DFT results

Crystal, Symmetry, Case, Theory, Remark, Result, expt.
HfZrN₂ (hafnium zirconium nitride), P3m1, -, LDA, doubtful: it includes the strain energy of another functional's geometry, ΔE relative to the P-6m2 ordered structure (17% unlike pairs) -0.872 meV per atom, -
AsGa₂InSb₂, I-4m2, -, LDA, -, atomic volume 28 Å^3/atom, -
Cs₂NaScF₆ (cesium sodium scandium fluoride), Fm-3m, -, HSE06, -, theoretical band gap 9.5 eV, -
ScInGa₂O₆ (scandium indium gallium oxide), R3, +1.5% (0001) biaxial strain, GGA-PBE, -, me* 0.28 mₑ, -
HgMgS₂ (mercury magnesium sulfide), P4/mmm, -, GGA-PBEsol, -, mean density of states in a window of roughly ±0.2 eV centred on EF 0.216 states/eV per atom; average electron speed at the Fermi level 5.864 10⁵ m/s, -
zinc blende GaP, -, -, PBE+D3(BJ), -, average high-frequency dielectric constant 10.32; static refractive index n(0) averaged over directions 3.212; optical anisotropy Δn (ne − no) 0.000, "electronic permittivity = 9.04 (300 K), refractive index = 3.452 (zincblende, 300 K)"
rock salt ClLi, -, -, GGA-PBEsol, doubtful; without LO-TO splitting, highest optical phonon frequency at Γ 209 1/cm, "ClLi (Fm-3m): highest zone-centre phonon = 201 cm⁻¹ (film, far-infrared transmission)"
As₂O₂PbTe₂, R-3m, -, LDA, -, me* 0.07 mₑ, -
GeSi₅, C2/m, uniaxially strained by -1.5% along [001], GFN1-xTB (tight binding), -, E(ε) − E(0) 2.379 meV per atom; axial stress under uniaxial loading (tensile positive) -2.285 GPa, -
Ca₂RuSnO₆ (calcium ruthenium tin oxide), P4/mmm, -, SCAN, doubtful: it includes the strain energy of another functional's geometry, ΔEf -2.1 eV per atom, -
Ge₃Si₃Sn₂, Pm, +1.2% (001) biaxial strain, r²SCAN, -, E(ε) − E(0) 3.333 meV per atom; mean in-plane stress (negative in compression) 1.842 GPa, -
VWSi₄ (vanadium tungsten silicide), C2/m, +3% (001) biaxial strain, MACE-MPA-0 (machine-learned potential), -, atomic volume 14 Å^3/atom, -